{"formula": "As2Bi3La6Sb", "sg": "C2/m, No. 12", "case": "at 6 GPa", "xc": "DFT-HSE06", "calculated band gap [eV]": 0.00}
{"formula": "monoclinic InVO4", "sg": "C2/m", "xc": "DFT-r2SCAN", "remark": "without LO-TO splitting", "highest-frequency Γ mode without LO–TO splitting [cm-1]": 975, "lab value": "InVO4 (Cmcm): highest zone-centre phonon = 918 cm⁻¹ (Raman)"}
{"formula": "GaN5Sc4", "sg": "I4/m, No. 87", "xc": "DFT-PBEsol", "low-frequency dielectric constant": 64.6}
{"formula": "ZnIn2SnAs4", "sg": "I-42m", "xc": "PET-OMat-S (machine-learned potential)", "formation energy from the elements [eV per atom]": -0.20}
{"formula": "CdF6Pt", "sg": "R-3, No. 148", "xc": "SevenNet-l3i5 (machine-learned potential)", "formation energy from the elements [eV per atom]": -1.73}
{"formula": "AgPd2Zn", "sg": "P4/mmm, No. 123", "xc": "DFT (LDA)", "atomic volume [A^3/atom]": 14.2}
{"formula": "PoTe3Cl4", "sg": "Cm", "xc": "optPBE-vdW", "atomic volume [A^3/atom]": 31.8}
{"formula": "H4IN", "sg": "Imm2, No. 44", "case": "in the NH4At lattice", "xc": "DFT-r2SCAN", "remark": "without LO-TO splitting", "highest-frequency Γ mode without LO–TO splitting [cm-1]": 3433}